compound	space group	system	functional	remark	result	experimental value
B2 MgY	-	-	PBEsol	-	mass per unit volume 3.542 g/cm3; mean nearest-neighbour (NN) spacing 3.255 Å; lattice constant a 3.758 Å; Y-site bond length averaged over the 8 nearest neighbours 3.255 Å	a = 3.76 Å (CsCl type)
hexagonal ScAuSn	P63/mmc, no. 194	-	r2SCAN	-	mass per unit volume 9.616 g/cm3; mean nearest-neighbour (NN) spacing 2.851 Å; lattice constant a 4.671 Å; length of lattice vector c 6.593 Å; Sc-site bond length averaged over the 14 nearest neighbours 3.180 Å	-
indium(III) phosphide (InP)	-	uniaxial strain ε = +2.4% along [110]	PBEsol	-	mass per unit volume 4.731 g/cm3; mean nearest-neighbour (NN) spacing 2.545 Å; shortest bond length from P to its first coordination sphere 2.545 Å; largest P–ligand distance in the first coordination shell 2.560 Å; mean transverse strain ε_trans -0.683 %	unstrained InP (cubic, F-43m): density 4.81 g/cm³ (300 K)
rock-salt BaSe	Fm-3m	-2% biaxial strain in the (001) plane	PBEsol	-	mass per unit volume 5.273 g/cm3; mean nearest-neighbour (NN) spacing 3.213 Å; shortest bond length from Se to its first coordination sphere 3.213 Å; largest Se–ligand distance in the first coordination shell 3.298 Å; ε_zz (z normal to the (001) plane) 0.594 %	unstrained BaSe (B1, Fm-3m): density 5.02 g/cm³
rock-salt SrO	Fm-3m	-3% biaxial strain in the (001) plane	PBEsol	-	mass per unit volume 5.349 g/cm3; mean nearest-neighbour (NN) spacing 2.485 Å; shortest bond length from Sr to its first coordination sphere 2.485 Å; largest Sr–ligand distance in the first coordination shell 2.605 Å; ε_zz (z normal to the (001) plane) 1.716 %	unstrained SrO (rock salt, Fm-3m): density 4.99 g/cm³ (300 K, X-ray density)
antifluorite lithium selenide	Fm-3m, no. 225	uniaxial strain ε = +0.8% along [001]	PBEsol	-	mass per unit volume 2.919 g/cm3; mean nearest-neighbour (NN) spacing 2.579 Å; shortest bond length from Se to its first coordination sphere 2.579 Å; largest Se–ligand distance in the first coordination shell 2.579 Å; mean transverse strain ε_trans -0.170 %	unstrained Li2Se (Fm-3m): density 2.91 g/cm³
α-titanium	-	-	PBEsol	-	mass per unit volume 4.752 g/cm3; mean nearest-neighbour (NN) spacing 2.843 Å; lattice constant a 2.899 Å; length of lattice vector c 4.596 Å; Ti-site bond length averaged over the 12 nearest neighbours 2.871 Å	density 4.54 g/cm³ (α (hcp), 293 K), a = 2.95, c = 4.686 Å
LiBSnO4	I-4	-	PBEsol	-	mass per unit volume 4.271 g/cm3; mean nearest-neighbour (NN) spacing 1.619 Å; lattice constant a 4.726 Å; length of lattice vector c 6.979 Å; Sn-site bond length averaged over the 4 nearest neighbours 1.975 Å	-
cubic boron nitride	-	uniaxial strain ε = -1% along [110]	PBEsol	-	mass per unit volume 3.539 g/cm3; mean nearest-neighbour (NN) spacing 1.554 Å; shortest bond length from N to its first coordination sphere 1.554 Å; largest N–ligand distance in the first coordination shell 1.562 Å; mean transverse strain ε_trans 0.110 %	unstrained BN (cubic (borazon), F-43m): density 3.45 g/cm³ (single crystal)
trigonal Ti2VCN2	P3m1, no. 156	-	PBEsol	-	mass per unit volume 5.649 g/cm3; mean nearest-neighbour (NN) spacing 2.076 Å; lattice constant a 2.961 Å; length of lattice vector c 7.230 Å; V-site bond length averaged over the 6 nearest neighbours 2.073 Å	-
hexagonal LaLiGe	P63mc, no. 186	-	PBEsol	-	mass per unit volume 5.331 g/cm3; mean nearest-neighbour (NN) spacing 2.801 Å; lattice constant a 4.528 Å; length of lattice vector c 7.665 Å; Li-site bond length averaged over the 3 nearest neighbours 2.635 Å	-
scheelite-type silver perrhenate	-	-	r2SCAN	-	mass per unit volume 7.154 g/cm3; lattice constant a 5.359 Å; length of lattice vector c 11.57 Å; Ag-site bond length averaged over the 8 nearest neighbours 2.554 Å	density 7.05 g/cm³ (298 K), a = 5.35 Å (scheelite type)
B2 MgAg	-	+4.5% equibiaxial strain in (001)	PBEsol	doubtful: the k-mesh, or the interpolation on it, may be too coarse	mass per unit volume 5.969 g/cm3; mean nearest-neighbour (NN) spacing 2.885 Å; shortest bond length from Mg to its first coordination sphere 2.885 Å; largest Mg–ligand distance in the first coordination shell 2.885 Å; ε_zz (z normal to the (001) plane) -4.950 %	unstrained MgAg (beta', Pm-3m): density 6.07 g/cm³ (single crystal, 200 K)
Ga	Cmce	+1% uniaxial strain along [100]	PBEsol	-	mass per unit volume 6.037 g/cm3; mean nearest-neighbour (NN) spacing 2.483 Å; shortest bond length from Ga to its first coordination sphere 2.483 Å; largest Ga–ligand distance in the first coordination shell 2.796 Å; mean transverse strain ε_trans -0.268 %	unstrained Ga (complex, Cmce): density 5.91 g/cm³ (298 K)
fluorite-type LaH2	Fm-3m	+1% biaxial strain in the (001) plane	PBEsol	-	mass per unit volume 5.299 g/cm3; mean nearest-neighbour (NN) spacing 2.430 Å; shortest bond length from La to its first coordination sphere 2.430 Å; largest La–ligand distance in the first coordination shell 2.430 Å; ε_zz (z normal to the (001) plane) -1.138 %	unstrained LaH2 (fcc, Fm-3m): density 5.14 g/cm³
CsCl-type PdMg	Pm-3m, no. 221	-	PBEsol	-	mass per unit volume 6.999 g/cm3; mean nearest-neighbour (NN) spacing 2.721 Å; lattice constant a 3.142 Å; Mg-site bond length averaged over the 8 nearest neighbours 2.721 Å	a = 3.16 Å (diffraction)
B2 RuTi	Pm-3m, no. 221	-	PBEsol	-	mass per unit volume 8.755 g/cm3; mean nearest-neighbour (NN) spacing 2.638 Å; lattice constant a 3.046 Å; Ti-site bond length averaged over the 8 nearest neighbours 2.638 Å	a = 3.06 Å
hexagonal ordered MoAs0.5P0.5	P-6m2, no. 187	-	PBEsol	-	mass per unit volume 8.280 g/cm3; mean nearest-neighbour (NN) spacing 2.463 Å; lattice constant a 3.252 Å; length of lattice vector c 6.523 Å; Mo-site bond length averaged over the 6 nearest neighbours 2.487 Å	-
trigonal In2GaN3	P-3m1, no. 164	-	PBEsol	-	mass per unit volume 8.198 g/cm3; mean nearest-neighbour (NN) spacing 2.235 Å; lattice constant a 3.190 Å; length of lattice vector c 7.846 Å; In-site bond length averaged over the 6 nearest neighbours 2.303 Å	-
hexagonal lithium arsenide (Li3As)	P63/mmc, no. 194	-	PBEsol	-	mass per unit volume 2.533 g/cm3; mean nearest-neighbour (NN) spacing 2.528 Å; lattice constant a 4.330 Å; length of lattice vector c 7.731 Å; As-site bond length averaged over the 11 nearest neighbours 2.684 Å	density 2.42 g/cm³ (hexagonal, calculated from crystal structure), a = 4.396, c = 7.826 Å (hexagonal)
purple plague (AuAl2)	-	+2% equibiaxial strain in (001)	PBEsol	-	mass per unit volume 7.585 g/cm3; mean nearest-neighbour (NN) spacing 2.614 Å; shortest bond length from Al to its first coordination sphere 2.614 Å; largest Al–ligand distance in the first coordination shell 2.614 Å; ε_zz (z normal to the (001) plane) -2.365 %	unstrained AuAl2 (fcc, Fm-3m): density 7.71 g/cm³ (X-ray density from lattice constant)
cubic LiRhAl2	Fm-3m, no. 225	-	PBEsol	-	mass per unit volume 5.083 g/cm3; mean nearest-neighbour (NN) spacing 2.590 Å; lattice constant a 5.982 Å; Rh-site bond length averaged over the 8 nearest neighbours 2.590 Å	a = 5.977 Å (diffraction)
trigonal InTiAlP3	P3m1, no. 156	-	PBEsol	-	mass per unit volume 3.500 g/cm3; mean nearest-neighbour (NN) spacing 2.410 Å; lattice constant a 3.967 Å; length of lattice vector c 9.839 Å; Ti-site bond length averaged over the 4 nearest neighbours 2.425 Å	-
TiZr2N3	I4/mmm	-	PBEsol	-	mass per unit volume 6.798 g/cm3; mean nearest-neighbour (NN) spacing 2.171 Å; lattice constant a 3.156 Å; length of lattice vector c 13.35 Å; Ti-site bond length averaged over the 6 nearest neighbours 2.215 Å	-